Formula	Symmetry	Case	Method	Remark	Result	experimental value
MgCu2SiS4	No. 121	ε_biax = +0.75% in the (001) plane	r²SCAN	-	lowest zone-centre optic mode frequency (negative when imaginary) 86.54 1/cm; relative permittivity εr (electronic contribution, averaged over directions) 6.052; orientationally averaged refractive index in the long-wavelength limit 2.460; ne − no 0.073	-
ZrMoSe4	No. 187	at the lattice parameters of TiMoSe4	PBEsol+DMFT	doubtful: differences from other cells or methods may come from unequal k-meshes, smearings or other settings	quasiparticle mass renormalisation 1.018	-
L10 AuCu	-	-	HSE06	-	lowest zone-centre optic mode frequency (negative when imaginary) 135.7 1/cm	-
Ti2Rh4SiGe	No. 65	ε_biax = -0.75% in the (001) plane	PBEsol	-	largest Si–ligand distance in the first coordination shell 2.788 Å; lattice strain perpendicular to the (001) planes 0.462 %	-
Ni2SiO4	No. 227	-	vdW-DF	-	average volume per atom 9.9 Å3/atom	volume = 9.30 Å³/atom (296 K, diffraction)
Li2Be2PAs	No. 187	-	r²SCAN	-	theoretical bandgap 1.60 eV	-
CaRu2SiGe	No. 107	-	HISS	-	lowest zone-centre optic mode frequency (negative when imaginary) 157.2 1/cm	-
TaMoRhPt	No. 47	-	PBEsol	-	enthalpy of formation -0.49 eV per atom	-